[SCAN] hexagonal close-packed zinc metal: K0 = 79 GPa; vs measured: bulk modulus 70 GPa (polycrystal, 293 K)
[B3LYP] brownmillerite-type Sr2Co2O5 (space group No. 46): K0 = 86 GPa
[HSE06+D3] zincblende indium monophosphide: K0 = 76 GPa; vs measured: bulk modulus 71.1 GPa
[PET-MAD, Reuss's bound at 300 K, on a structure that the potential relaxed and DFT didn't] hafnium tin carbide MAX phase: K0 = 117 GPa; vs measured: bulk modulus 169 GPa (211 MAX phase, hexagonal, powder, 300 K, high-pressure energy-dispersive XRD in DAC)
[AM05] monoclinic sodium nickel dioxide: K0 = 114 GPa; vs measured: bulk modulus 119.6 GPa (monoclinic Jahn-Teller distorted layered, 290 K, high-pressure neutron powder diffraction)
[AM05] tongbaite (trichromium dicarbide): K0 = 352 GPa; vs measured: bulk modulus 319 GPa (polycrystal, ultrasonic interferometry)
[AM05] HgIn2Te4 (space group No. 121): K0 = 23 GPa; vs measured: bulk modulus 29.9 GPa (defect stannite, single crystal, 77 K or room temperature, ultrasonic pulse superposition)
[B3LYP] monoclinic copper germanium sulphide (space group No. 9): K0 = 62 GPa
[r²SCAN, Reuss's bound, as under hydrostatic pressure] BaFeSi4O10 (space group P4/ncc): K0 = 83 GPa; vs measured: bulk modulus 62 GPa (gillespite I (tetragonal), single crystal, isothermal, static compression)
[AM05] zinc-blende CuCl (space group F-43m): K0 = 57 GPa; vs measured: bulk modulus 39.3 GPa (sphalerite)
[optB88-vdW, Reuss's bound, as under hydrostatic pressure] layered LiCoO2 (space group R-3m): K0 = 148 GPa; vs measured: bulk modulus 149 GPa
[vdW-DF-cx, Reuss's bound, as under hydrostatic pressure] calcium dihydroxide (Ca(OH)2) (space group No. 164): K0 = 34 GPa; vs measured: bulk modulus 32.4 GPa (trigonal portlandite (brucite group), single crystal, Brillouin spectroscopy)
[revTPSS] V2GeC (space group No. 194): K0 = 199 GPa; vs measured: bulk modulus 165 GPa (MAX phase)
[r2SCAN meta-GGA] manganese(II) metasilicate clinopyroxene: K0 = 94 GPa; vs measured: bulk modulus 102 GPa (clinopyroxene P21/c)
[BEEF-vdW] B2 titanium nickelide: K0 = 155 GPa; vs measured: bulk modulus 140 GPa (B2)
[vdW-DF-cx] calcium iridate (CaIrO3) (space group No. 63): K0 = 174 GPa; vs measured: bulk modulus 180.2 GPa (powder, in situ x-ray diffraction under pressure)
[revPBE] Ti2GeC MAX phase (space group No. 194): K0 = 148 GPa; vs measured: bulk modulus 211 GPa (298 K, compression)
[BEEF-vdW] rubidium tetrachlorocuprate(II) (Rb2CuCl4) (space group No. 64): K0 = 14 GPa
[HSE06 hybrid DFT] inverse spinel magnesium ferrite (space group No. 74): K0 = 186 GPa; vs measured: MgFe2O4 (spinel, Fd-3m): bulk modulus 170.5 GPa (300 K, powder XRD equation of state)
[HSE06 hybrid DFT] rocksalt lanthanum monosulphide: K0 = 87 GPa; vs measured: bulk modulus 83 GPa (fcc)
[r²SCAN+D3] hexagonal magnesium diboride: K0 = 157 GPa; vs measured: bulk modulus 155 GPa (hexagonal MgB2 (AlB2 type), powder, 300 K, synchrotron x-ray diffraction in diamond anvil cell)
[RPBE] filled skutterudite PrFe4P12: K0 = 148 GPa
[LAK, under hydrostatic pressure] scheelite-type barium molybdate(VI) (space group No. 88): K0 = 67 GPa; vs measured: bulk modulus 56 GPa (scheelite, high-pressure synchrotron powder X-ray diffraction)
[AM05] wolframite indium orthotantalate: K0 = 178 GPa; vs measured: bulk modulus 179 GPa (wolframite)
[PBE+D3] wurtzite indium mononitride: K0 = 129 GPa; vs measured: bulk modulus 139 GPa (wurtzite, from measured elastic constants)
[r²SCAN+D3] andradite garnet Ca3Fe2Si3O12: K0 = 158 GPa; vs measured: bulk modulus 159 GPa (andradite (garnet), single crystal, single-crystal X-ray diffraction)
[LAK] AlB2-type scandium diboride: K0 = 200 GPa; vs measured: bulk modulus 196 GPa (powder, high-pressure X-ray diffraction)
[RPA] potassium fluoride (KF) (space group No. 225), on the r2SCAN structure: K0 = 34 GPa; vs measured: bulk modulus 30.5 GPa
[AM05] chalcopyrite CuGaSe2 (space group I-42d): K0 = 68 GPa; vs measured: bulk modulus 71 GPa (chalcopyrite)
[HSE06 hybrid DFT] bcc molybdenum: K0 = 291 GPa; vs measured: bulk modulus 262 GPa
[r²SCAN, Reuss's bound at 300 K] iridium triarsenide (IrAs3) (space group No. 204): K0 = 140 GPa; vs measured: bulk modulus 150 GPa (skutterudite)
[vdW-DF3-opt2] rocksalt europous oxide: K0 = 109 GPa; vs measured: bulk modulus 110 GPa